First-principles data

GGA-PBE run on K3PtO2 in P4_2/mnm, no. 136 finished: volume = 23 Å³ per atom
PET-OMat-S+D3(BJ) (machine-learned potential) run on ordered In0.5Ga0.5Se in P-3m1, no. 164 finished: volume = 27 Å³ per atom
MACE-MPA-0+D3(BJ) (machine-learned potential) run on Zn2SnSiO6 in R3 finished: volume = 10 Å³ per atom
SevenNet-l3i5 (machine-learned potential) run on Al3As2Sb in I-4m2, no. 119 finished: volume = 26 Å³ per atom
SevenNet-l3i5 (machine-learned potential) run on WGeSi in I4mm, no. 107 finished: volume = 14 Å³ per atom
GGA-PBE run on AlIn7Ga4As12 in P1 finished: volume = 27 Å³ per atom
r2SCAN+D3(BJ) run on WTiSe4 in Pmma, no. 51 finished: volume = 21 Å³ per atom
GGA-PBE run on B2 RuAl finished: volume = 14 Å³ per atom [observed: volume = 13.39 Å³/atom (diffraction)]